DFT-r2SCAN predicts that B1 Co2 (space group I4/mcm) (at a pressure of 8 GPa) has a length of lattice vector a of 4.882 Å, a c-axis lattice parameter of 4.211 Å, a mass density of 8.517 g cm⁻³, an average nearest-neighbor distance of 2.099 Å and an average distance from the Co site to its 15 nearest neighbors of 2.430 Å. As measured, B1 Co2 (C16 type, I4/mcm) at ambient pressure has a = 5.016, c = 4.221 Å. As measured, B1 Co2 (tetragonal, I4/mcm) at ambient pressure has a density of 8.05 g/cm³. DFT-r2SCAN predicts that Ge4 S1 Se4 Sn1 (space group R3m) has a length of lattice vector a of 3.936 Å, a c-axis lattice parameter of 54.09 Å, a mass density of 5.198 g cm⁻³, an average nearest-neighbor distance of 2.641 Å, a min. Se–1NN distance of 2.631 Å and a first-shell Se bond distance (max.) of 3.173 Å. DFT-r2SCAN predicts that Al1 Nb1 O4 (space group P2/c) ((100)-plane biaxial strain: +1%) has a length of lattice vector a of 4.499 Å, a b of 5.504 Å, a c-axis lattice parameter of 4.915 Å, a mass density of 5.019 g cm⁻³, an average nearest-neighbor distance of 1.896 Å and a min. O–1NN distance of 1.887 Å. r2SCAN+D3(BJ) predicts that Si2Sb2TeSe5 (space group P1) has a length of lattice vector a of 6.759 Å, a b of 6.788 Å, a c-axis lattice parameter of 7.906 Å, a mass density of 4.976 g cm⁻³, an average nearest-neighbor distance of 2.430 Å and a min. Sb–1NN distance of 2.878 Å. DFT-PBEsol predicts that Ga1 Mn6 Si3 Sn2 (space group Cmmm) (at a pressure of 8 GPa) has a length of lattice vector a of 3.984 Å, a b of 11.92 Å, a c-axis lattice parameter of 6.122 Å, a mass density of 8.235 g cm⁻³, an average nearest-neighbor distance of 2.424 Å and a min. Mn–1NN distance of 2.353 Å. r2SCAN+D3(BJ) gives TiMoS4 (space group R3m) (-2.4% uniaxial strain along [1-100]) a length of lattice vector a of 3.193 Å, a c-axis lattice parameter of 36.33 Å, a mass density of 4.159 g cm⁻³, an average nearest-neighbor distance of 2.394 Å, a min. Mo–1NN distance of 2.394 Å and a first-shell Mo bond distance (max.) of 2.419 Å. DFT-HSE06 gives Ca2 Na1 O1 Sb1 (space group P4/mmm) a length of lattice vector a of 4.782 Å, a c-axis lattice parameter of 4.661 Å, a mass density of 3.754 g cm⁻³ and an average nearest-neighbor distance of 2.556 Å. DFT-r2SCAN gives Hg1 S4 Zn3 (space group P-43m) a length of lattice vector a of 5.520 Å, a mass density of 5.182 g cm⁻³ and an average nearest-neighbor distance of 2.371 Å. DFT-r2SCAN gives Au1 N1 Ti3 (space group Pm-3m) a length of lattice vector a of 4.116 Å, a mass density of 8.441 g cm⁻³, an average nearest-neighbor distance of 2.229 Å, a min. N–1NN distance of 2.058 Å and a first-shell N bond distance (max.) of 2.058 Å. DFT-r2SCAN gives Al5 As4 In1 Sb2 (space group P3m1) a length of lattice vector a of 4.159 Å, a c-axis lattice parameter of 20.68 Å, a mass density of 4.250 g cm⁻³ and an average nearest-neighbor distance of 2.530 Å. DFT-r2SCAN gives Co2 Ni1 Ru2 (space group P2/m) ((001)-plane biaxial strain: -3%) a length of lattice vector a of 4.381 Å, a b of 2.527 Å, a c-axis lattice parameter of 10.60 Å, a mass density of 10.82 g cm⁻³, an average nearest-neighbor distance of 2.485 Å and a min. Co–1NN distance of 2.443 Å. DFT-r2SCAN predicts that Hf2 In3 Zn1 (space group P2/m) has a length of lattice vector a of 4.243 Å, a b of 4.354 Å, a c-axis lattice parameter of 6.947 Å, a mass density of 10.42 g cm⁻³, an average nearest-neighbor distance of 2.992 Å and a mean Zn–neighbor distance (12 nearest neighbors) of 3.048 Å. DFT-HSE06 predicts that SiGe3O8 (space group P-4) (-2.4% biaxial strain in the (001) plane) has a length of lattice vector a of 4.938 Å, a c-axis lattice parameter of 7.685 Å, a mass density of 3.314 g cm⁻³, an average nearest-neighbor distance of 1.688 Å, a min. Si–1NN distance of 1.621 Å and a first-shell Si bond distance (max.) of 1.621 Å. DFT-r2SCAN predicts that Mn3 Ni1 (space group Pm-3m) (remark: doubtful) has a length of lattice vector a of 3.460 Å. DFT-r2SCAN gives Al2 Au2 Y1 (space group I4/mmm) a length of lattice vector a of 4.120 Å, a c-axis lattice parameter of 11.57 Å, a mass density of 9.077 g cm⁻³ and an average nearest-neighbor distance of 2.696 Å. DFT-r2SCAN gives Al1 B1 P2 (space group Pmn2_1) (under uniaxial strain of +0.8% in the [001] direction) a length of lattice vector a of 3.469 Å, a b of 6.305 Å, a c-axis lattice parameter of 5.779 Å, a mass density of 2.620 g cm⁻³, an average nearest-neighbor distance of 2.079 Å and a min. P–1NN distance of 1.974 Å. r2SCAN+D3(BJ) predicts that Mo1 S4 Zr1 (space group Pmmn) (under uniaxial strain of +2.4% in the [100] direction) has a length of lattice vector a of 3.419 Å, a b of 12.02 Å, a c-axis lattice parameter of 5.863 Å, a mass density of 4.349 g cm⁻³, an average nearest-neighbor distance of 2.454 Å and a min. Mo–1NN distance of 2.437 Å. DFT-PBEsol gives Au1 Sb2 Sn1 (space group Cmmm) (at a pressure of 0.5 GPa) a length of lattice vector a of 5.871 Å, a b of 8.227 Å, a c-axis lattice parameter of 4.149 Å, a mass density of 9.267 g cm⁻³, an average nearest-neighbor distance of 2.806 Å and a min. Au–1NN distance of 2.763 Å. DFT-r2SCAN gives BeCN2 (space group I-42d) (at 3 GPa) a length of lattice vector a of 7.591 Å, a c-axis lattice parameter of 5.072 Å, a mass density of 2.229 g cm⁻³, an average nearest-neighbor distance of 1.341 Å, a min. C–1NN distance of 1.220 Å and a first-shell C bond distance (max.) of 1.220 Å. DFT-r2SCAN predicts that rock-salt RbI (space group Fm-3m) has a length of lattice vector a of 7.404 Å, a mass density of 3.475 g cm⁻³, an average nearest-neighbor distance of 3.702 Å and a closest interatomic contact involving rubidium of 3.702 Å. In the lab, RbI (Fm-3m) shows a = 7.32 Å (rocksalt) and a density of 3.55 g/cm³ (cubic, 298 K). DFT-r2SCAN predicts that H6 Ir1 K2 Na1 (space group Fm-3m) has a length of lattice vector a of 8.020 Å, a mass density of 3.855 g cm⁻³, an average nearest-neighbor distance of 1.981 Å, a min. Ir–1NN distance of 1.682 Å and a first-shell Ir bond distance (max.) of 1.682 Å. r2SCAN+D3(BJ) predicts that F1 N3 O2 S1 (space group Cc) (at a pressure of 1.5 GPa) has a length of lattice vector a of 6.708 Å, a b of 12.97 Å, a c-axis lattice parameter of 4.813 Å, a mass density of 2.337 g cm⁻³, an average nearest-neighbor distance of 1.326 Å and a min. O–1NN distance of 1.413 Å. In experiments on F1 N3 O2 S1 (Cc), a = 7.002, b = 13.512, c = 5.017 Å (150 K, X-ray diffraction, on the paper's own axes). DFT-r2SCAN predicts that Ac1 Ag2 B1 S4 (space group I222) has a length of lattice vector a of 6.584 Å, a b of 6.594 Å, a c-axis lattice parameter of 7.430 Å, a mass density of 5.990 g cm⁻³, an average nearest-neighbor distance of 2.232 Å and a min. Ag–1NN distance of 2.535 Å. DFT-r2SCAN gives Ga2 La3 (space group I4/mmm) ((001)-plane biaxial strain: -3%) a length of lattice vector a of 3.743 Å, a c-axis lattice parameter of 20.18 Å, a mass density of 6.533 g cm⁻³, an average nearest-neighbor distance of 3.212 Å, a min. La–1NN distance of 3.188 Å and a first-shell La bond distance (max.) of 4.349 Å. DFT-PBEsol predicts that Si1 Sn1 (space group I2_13) has a length of lattice vector a of 7.145 Å, a mass density of 5.347 g cm⁻³ and an average nearest-neighbor distance of 2.598 Å. DFT-r2SCAN predicts that Ge1 O4 Si1 (space group P2/c) has a length of lattice vector a of 4.201 Å, a b of 5.183 Å, a c-axis lattice parameter of 4.625 Å, a mass density of 5.432 g cm⁻³, an average nearest-neighbor distance of 1.784 Å and a β angle of the conventional unit cell of 91.25 degrees. DFT-r2SCAN gives CaO2 (space group C2/c) (+2% uniaxial strain along [010]) a length of lattice vector a of 7.053 Å, a b of 3.628 Å, a c-axis lattice parameter of 6.649 Å, a mass density of 3.214 g cm⁻³, an average nearest-neighbor distance of 1.790 Å and a min. O–1NN distance of 1.490 Å. Experiment gives unstrained CaO2 (I4/mmm) a density of 3.23 g/cm³. DFT-r2SCAN gives wurtzite MgTe (space group P63mc) a length of lattice vector a of 4.573 Å, a c-axis lattice parameter of 7.451 Å, a mass density of 3.739 g cm⁻³, an average nearest-neighbor distance of 2.797 Å and a mean Mg–neighbor distance (4 nearest neighbors) of 2.798 Å. Measurements on it find a = 4.54, c = 7.39 Å (wurtzite, 298 K) and a density of 3.85 g/cm³ (wurtzite). DFT-r2SCAN predicts that Sn1 Ta1 V2 (space group Cmcm) ((001)-plane biaxial strain: -2.25%) has a length of lattice vector a of 5.967 Å, a b of 9.154 Å, a c-axis lattice parameter of 4.617 Å, a mass density of 10.58 g cm⁻³, an average nearest-neighbor distance of 2.629 Å and a min. Ta–1NN distance of 2.605 Å. DFT-PBEsol predicts that LaOBr (space group P4/nmm) has a length of lattice vector a of 4.111 Å, a c-axis lattice parameter of 7.357 Å, a mass density of 6.273 g cm⁻³ and an average nearest-neighbor distance of 2.672 Å. Experimentally, LaOBr (P4/nmm) has a = 4.145, c = 7.359 Å (PbFCl type) and a density of 6.11 g/cm³ (PbFCl type, X-ray density from lattice constants, X-ray diffraction). DFT-PBEsol gives Ga5P3As2 (space group Cm) (at 1 GPa) a length of lattice vector a of 12.90 Å, a b of 3.891 Å, a c-axis lattice parameter of 9.528 Å, a mass density of 4.717 g cm⁻³, an average nearest-neighbor distance of 2.362 Å and a min. P–1NN distance of 2.341 Å. DFT-r2SCAN predicts that Cr2 Fe1 S4 (space group C2/m) ((001)-plane biaxial strain: -2.4%) has a length of lattice vector a of 11.38 Å, a b of 3.091 Å, a c-axis lattice parameter of 5.719 Å, a mass density of 5.241 g cm⁻³, an average nearest-neighbor distance of 2.223 Å and a min. S–1NN distance of 2.211 Å. In the lab, Cr2 Fe1 S4 (C2/m) shows a = 12.84, b = 3.44, c = 5.94 Å (X-ray diffraction, on the paper's own axes). In the lab, unstrained Cr2 Fe1 S4 (Cr3S4 type, C2/m) shows a density of 4.19 g/cm³.